Simulation summary

Calculations on the V_{Se} (q = 0) defect in ordered InSe₀.₅S₀.₅ [P3̄m1] (32-atom cell, chemical potentials of the pure elements) with PBE+D3 (remark: doubtful: it includes the strain energy of another functional's geometry) yield an E_form of 2.07 eV.
With DFT (PBE), we obtain for α-CdSO₄ [Pmn2₁] a V/N of 13.0 Å^3/atom. Experimentally, it has a volume of 12.12 Å³/atom (diffraction).
Calculations on an ordered Al₀.₅Ga₀.₅As(110) slab [P4/mmm] (5.4 Å thick layer) with DFT (PBE) yield a mean nearest-neighbor separation of 2.566 angstrom, a slab thickness d between the centres of the outermost atoms of 3.390 angstrom and a min. internuclear distance of 2.544 angstrom.
With SCAN, we obtain for a LiAgF₂(110) slab [Pmn2₁] (8.5 Å thick layer) (remark: doubtful: it includes the strain energy of another functional's geometry) a surface energy per unit area of 0.30 J/m^2.
With PBE+D3(BJ), we obtain for Sb substituting for Se (site 3 of 3) in Mo2SSe3 [P3m1] (1 in 12) an energy of substitution of 1.91 eV.
With PBE+D3(BJ), we obtain for the (0001) surface of Sn [P63/mmc] (23.0 Å film, hydrogen-capped) a work function of 4.40 eV.
With DFT-LDA, we obtain for an atomically thin sheet of InGa₅Se₄S₂ (remark: doubtful) a VBM depth below vacuum of 5.99 eV.
With r2SCAN+D3(BJ)-ATM, we obtain for Cs3K9In2As6 [Pm] (remark: doubtful: it includes the strain energy of another functional's geometry) a ΔHf of -0.56 eV atom⁻¹.
With DFT-LDA, we obtain for BeZnO2 [P3m1] a ΔHf of -2.28 eV atom⁻¹.
With DFT (PBEsol), we obtain for the (100) surface of NiSi [Pmmn] (10.4 Å film) a mean nearest-neighbor separation of 2.303 angstrom, a slab thickness d between the centres of the outermost atoms of 8.776 angstrom and a min. internuclear distance of 2.236 angstrom.
With SevenNet-l3i5 (machine-learned potential), we obtain for ordered Hf₀.₄Zr₀.₂Ti₀.₄N [Imm2] a Hill shear modulus of 126.7 GPa, a Young's modulus (Voigt–Reuss–Hill average) of 326.8 GPa and a Poisson's ratio (Voigt–Reuss–Hill average) of 0.290.
Calculations on an ordered K₀.₈Na₀.₂Cl(010) slab [Immm] (12.3 Å thick layer) with DFT (PBEsol) yield a surface energy per unit area of 0.12 J/m^2.
Calculations on HfGeSi₄N₈ [Pm] with TPSS (remark: doubtful: it includes the strain energy of another functional's geometry) yield a ΔHf of -0.94 eV atom⁻¹.
Calculations on ZrGaH₃ [Cmcm] with DFT (PBEsol) yield a V/N of 10.1 Å^3/atom.
Calculations on a B20 PtAl(001) slab (7.4 Å thick layer) with r2SCAN+rVV10 (remark: doubtful: it includes the strain energy of another functional's geometry) yield a surface energy per unit area of 1.79 J/m^2.
With DFT (PBE), we obtain for a zinc-blende InAs(110) slab (13.1 Å thick layer) an EA of 4.37 eV. In the lab, the (110) surface of InAs (F-43m) shows an electron affinity of 4.9 eV (single crystal, (110) face, photoelectric threshold minus gap).
With PBE+D3(BJ), we obtain for TaSnS₃Se [Pm] a unit-cell edge length a of 5.764 angstrom, a unit-cell parameter b of 3.561 angstrom, a cell parameter along the c axis of 6.525 angstrom, a density of 5.887 g/cm3, a mean nearest-neighbor separation of 2.494 angstrom and an angle β between the conventional lattice vectors a and c of 90.41 deg.
With DFT (r2SCAN), we obtain for a TiNbCN(110) slab [P4/mmm] (4.3 Å thick layer) (remark: doubtful: it includes the strain energy of another functional's geometry) a surface energy per unit area of 1.46 J/m^2.
With DFT (r2SCAN), we obtain for ScNbO₄ [I4₁/a] a V/N of 11.0 Å^3/atom.
With DFT (PBEsol), we obtain for a Li₂ZrN₂(101̄1) slab [P3̄m1] (10.0 Å thick layer) a surface energy per unit area of 2.32 J/m^2.
With DFT (r2SCAN), we obtain for In substituting for Sn (site 1 of 2) in Sn3GeO8 [C2/m] (1 in 12) a computed largest energy gap near the Fermi level of 1.831 eV and a computed energy gap between occupied and unoccupied states of 0.000 eV.
With DFT (PBEsol), we obtain for the C_{N} (q = 0) defect in Hf₅CN₄ [I4/m] (calculated in a cell of 30 atoms) an average outward displacement of the defect's nearest neighbors of -0.017 angstrom and a maximum host-atom displacement of 0.024 angstrom.
With DFT (PBE), we obtain for the (110) surface of RuGe [Pm-3m] (8.6 Å film) a work function of 4.76 eV.
Calculations on the (10-10) surface of wurtzite ZnS [P63mc] (13.3 Å film) with PBEsol+D3(BJ) yield an EA of 3.93 eV. Measurements on ZnS (zincblende, F-43m) find an electron affinity of 3.9 eV.